Simulation summary

We ran PBE+D3(BJ) on InGaSSe (space group R3m, rhombohedral) (-0.8% equibiaxial strain in (0001)) and found that its a-axis length is 3.789 Å, its c is 24.12 Å, its volumetric mass density is 4.910 g/cm^3, its mean nearest-neighbour distance is 2.499 Å, its shortest S–neighbor distance in the first coordination shell is 2.517 Å and its longest S bond length in the first coordination shell is 2.517 Å.
We ran DFT (PBE) on B2 rubidium chloride (-0.5% equibiaxial strain in (110)) and found that its electron effective mass m* is 0.37 m₀. As measured, unstrained RbCl (Fm-3m) has an electron mass of 1.038 m_e (polaron mass, cyclotron resonance).
We ran DFT (PBE) on Co3Pt3Al2 (space group Fmmm) (no spin) and found that its calculated Eg is 0.0 eV.
We ran DFT (PBE) on Ge3Si2C (space group P3m1) (-0.5% biaxial strain in the (0001) plane) and found that its a-axis length is 3.736 Å, its c is 9.305 Å, its volumetric mass density is 4.224 g/cm^3, its mean nearest-neighbour distance is 2.211 Å, its shortest Ge–neighbor distance in the first coordination shell is 2.007 Å and its longest Ge bond length in the first coordination shell is 2.444 Å.
We ran MACE-MPA-0 (machine-learned potential) on β-quartz germanium(IV) oxide and found that its mean atomic volume is 17 Å³/atom. Experiment gives GeO2 (P42/mnm) a volume of 9.26 Å³/atom (diffraction).
When barium magnesium iridium oxide (Ba2MgIrO6) (space group Fm-3m, cubic) is calculated with PET-OMat-S (machine-learned potential) (remark: not the ground state), the mean atomic volume is 14 Å³/atom.
When a nanosheet of cadmium carbide (CdC12) is calculated with DFT (PBEsol), the mean nearest-neighbour distance is 1.613 Å, the thickness between the outermost atoms is 7.367 Å, the a-axis length is 4.256 Å and the avg. NN distance at the Cd site (12 neighbors) is 3.947 Å.
We ran DFT (r2SCAN) on Pd2Si (space group P-62m) (+1.2% uniaxial strain along [1-100]) and found that its mean atomic volume is 14 Å³/atom. In the lab, unstrained Pd2Si (P-62m) shows a volume of 13.94 Å³/atom (diffraction).
When niobium vanadium nitride (Nb2VN3) (space group C2/m, monoclinic) (+2% equibiaxial strain in (001)) is calculated with PET-OMat-S (machine-learned potential), the mean atomic volume is 10 Å³/atom.
We ran DFT (r2SCAN) on ruthenium cobalt nickel silicide (RuCo2NiSi8) (space group Pmmm, orthorhombic) (+0.75% equibiaxial strain in (001)) and found that its calculated Eg is 0.0 eV.
We ran LAK on lead silicide (Pb2Si) (space group Imm2, orthorhombic) (uniaxial [100] strain of +0.75%) and found that its near-Fermi-level density of states (DOS, window half-width ≈ 0.2 eV) is 0.193 states/eV per atom, its strain energy is 0.147 meV atom⁻¹ and its stress along the uniaxial loading direction (positive for tension) is 0.254 GPa.
When Nb2CoFeS2 (space group Pm) is calculated with PET-OMat-S (machine-learned potential), the mean atomic volume is 15 Å³/atom.
We ran revPBE on pyrochlore Y2Pt2O7 and found that its calculated Eg is 1.5 eV.
We ran DFT (PBEsol) on HfSi2C2Sn (space group Imm2, orthorhombic) and found that its mean atomic volume is 15 Å³/atom.
When Mg2SSe (space group R3m, rhombohedral) is calculated with DFT (PBE), the volumetric mass density is 2.660 g/cm^3, the mean nearest-neighbour distance is 2.505 Å, the a-axis length is 4.128 Å, the c is 40.52 Å and the avg. NN distance at the Mg site (4 neighbors) is 2.530 Å.
When a sheet of AlN (-0.8% biaxial strain in its plane) is calculated with DFT (PBE), the mean nearest-neighbour distance is 1.796 Å, the thickness between the outermost atoms is 0.000 Å, the shortest Al–neighbor distance in the first coordination shell is 1.796 Å and the longest Al bond length in the first coordination shell is 1.796 Å.
When In3PAs2 (space group Pmm2) (-2% biaxial strain in the (001) plane) is calculated with DFT (PBEsol), the wavenumber of the lowest-lying optical phonon at the Brillouin zone centre (negative if imaginary) is 37.17 cm-1.
When LaNi3 intermetallic (space group R-3m, rhombohedral) (-0.5% equibiaxial strain in (0001)) is calculated with DFT (PBEsol), the strain energy is 0.515 meV atom⁻¹ and the ⟨σ∥⟩ (tension positive) is -1.186 GPa.
When In2NAs (space group P-4m2, tetragonal) (in the unit cell of In2NP) is calculated with DFT (r2SCAN), the modulus of rigidity (Hill average) is 29.12 GPa, the VRH-averaged elastic modulus E is 80.17 GPa, the elastic stiffness c11 is 159.8 GPa, the elastic stiffness c12 is 76.48 GPa, the elastic stiffness c13 is 94.25 GPa and the elastic stiffness c33 is 126.8 GPa.
We ran DFT (PBE) on In2Mn2N3Cl3 (space group P-6m2, hexagonal) and found that its formation enthalpy is 0.0 eV per atom.
When indium silver oxide (InAgO) (space group P4/mmm, tetragonal) is calculated with WC, the mean atomic volume is 17 Å³/atom.
When tantalum niobium tungsten selenide (TaNbW2Se8) (space group P-6m2, hexagonal) is calculated with DFT-LDA, the near-Fermi-level density of states (DOS, window half-width ≈ 0.4 eV) is 0.374 states/eV per atom.
We ran DFT-LDA on Ag (space group Fm-3m) and found that its mean atomic volume is 16 Å³/atom. As measured, Ag (Fm-3m) has a volume of 17.05 Å³/atom (293 K, diffraction).
When Ca2Cd3As3 (space group P4mm) is calculated with DFT (PBEsol), the mean atomic volume is 22 Å³/atom.
When W3TiS7Se (space group P3m1, trigonal) is calculated with PBE+D3(BJ), the near-Fermi-level density of states (DOS, window half-width ≈ 0.4 eV) is 0.162 states/eV per atom.
We ran DFT (PBEsol) on Ru3Co intermetallic (space group Imm2, orthorhombic) (uniaxial [010] strain of +1.5%) and found that its longest Co bond length in the first coordination shell is 2.653 Å and its mean transverse strain ε_trans is -0.335 %.
When YSc2Al3N6 (space group C2/m) is calculated with PET-OMAD-S (machine-learned potential), the mean atomic volume is 10 Å³/atom.
We ran DFT (PBEsol) on Mg3NH3 (space group Pm-3m, cubic) and found that its static dielectric constant κ is 12.
When potassium lanthanum hafnium oxide (KLaHf2O6) (space group Pmm2, orthorhombic) is calculated with MACE-MPA-0+D3(BJ) (machine-learned potential), the formation enthalpy is -3.5 eV per atom.
We ran MACE-MPA-0+D3(BJ) (machine-learned potential) on tungsten(IV) sulfide (WS2) (space group P63/mmc, hexagonal) (+1.2% equibiaxial strain in (0001)) and found that its mean atomic volume is 18 Å³/atom. In the lab, unstrained WS2 (P63/mmc) shows a volume of 17.68 Å³/atom (diffraction).
We ran rev-vdW-DF2 on stannous selenide (SnSe) (space group P63/mmc, hexagonal) and found that its formation enthalpy is -0.4 eV per atom. Experimentally, SnSe (Pnma) has a formation enthalpy of -21.7 kcal/mol (298 K, hot-zone calorimetry).
When tetragonal zirconium(IV) oxide (+3% equibiaxial strain in (001)) is calculated with rigid-ion Morse (force field) (remark: doubtful), the strain energy is 43.29 meV atom⁻¹ and the ⟨σ∥⟩ (tension positive) is 19.86 GPa.